Computed values

In2GaSb2As (space group Imm2) by DFT-PBEsol → density 5.644 g/cm³, mean distance to the nearest neighbour 2.610 Å, lattice constant a 4.403 Å, lattice constant b 13.27 Å, lattice constant c 6.223 Å, mean distance from the Sb site to its 4 nearest neighbours 2.761 Å
SrC2-I by MACE-MPA-0 (machine-learned potential) → elastic constant C44 1.82 GPa, Poisson's ratio (Hill average) 0.363
WC-type NbN by optB88-vdW → volume 11 Å³ per atom [lab value: volume 10.44 Å³/atom (diffraction)]
LiAlO2 (space group R-3m, No. 166) by DFT-PBEsol → volume 10 Å³ per atom [lab value: LiAlO2 (P41212): volume 10.43 Å³/atom (345 K, diffraction)]
ZrTi2MoN4 (space group R3m, No. 160), under 3 GPa pressure by DFT-PBE → change in volume -1.054 %
TiRuNi2Si8 (space group Cmmm, No. 65), under 16 GPa pressure by DFT-PBE → calculated band gap 0.0 eV
Ba2TiMnO6 (space group P4/mmm, No. 123), using the Ba2ZrMnO6 cell parameters by BLYP → net magnetic moment 0.3 μB per atom
beta-MoB (space group Cmcm), at 5 GPa by rSCAN → density of states within about 0.2 eV of the Fermi level 0.413 states/eV per atom, mean Fermi velocity 6.151 10⁵ m/s
SiO2 (space group I4/mmm, No. 139), under 3 GPa pressure by DFT-r2SCAN (remark: doubtful) → hole mass (harmonic mean over directions) 2.075 m_e
TaW2Mo (space group P2/m), +1.5% biaxial strain in the (001) plane by EAM (force field) → energy relative to the unstrained cell 10.31 meV/atom, mean in-plane stress, positive in tension 6.652 GPa
PdAuAgIn (space group F-43m, No. 216), (111) plane strained biaxially by +0.75% by LDA (VWN) → density of states within about 0.2 eV of the Fermi level 0.318 states/eV per atom, mean Fermi velocity 11.63 10⁵ m/s
ordered Sn0.2Ge0.8Se (space group I4/mmm, No. 139) by DFT-PBE → formation energy -0.2 eV per atom